fluorite-type CuAl2 (Fm-3m, #225) was studied in DFT-PBEsol, where its enthalpy of formation equals -0.18 eV/atom. Experimentally, CuAl2 (I4/mcm) has a formation enthalpy of -9.75 kcal/mol, or -0.141 eV/atom (298 K).

Sc3Mg7N2 (P-3m1, #164) was studied in DFT-r2SCAN, where its enthalpy of formation equals -0.72 eV/atom.

ZnCo2Te4 (Fd-3m, #227) was studied in DFT-r2SCAN, where its enthalpy of formation equals -0.20 eV/atom.

Ba2Ta15O32 (R-3) was studied in DFT-r2SCAN, where its enthalpy of formation equals -3.01 eV/atom.

ZB InP was studied in r2SCAN+rVV10, where its enthalpy of formation equals -0.35 eV/atom. Experiment gives it a formation enthalpy of -75 kJ/mol (298 K, thermochemical tables).

Within DFT-r2SCAN, NiV2O6 (P21/c) is found to have an enthalpy of formation of -2.22 eV/atom.

Ca2ZnAs2 (Cmc2_1, #36) was studied in DFT-HSE06, where its enthalpy of formation equals -1.09 eV/atom.

cation-ordered wurtzite Zn3WN4 was studied in DFT-r2SCAN, where its enthalpy of formation equals -0.42 eV/atom.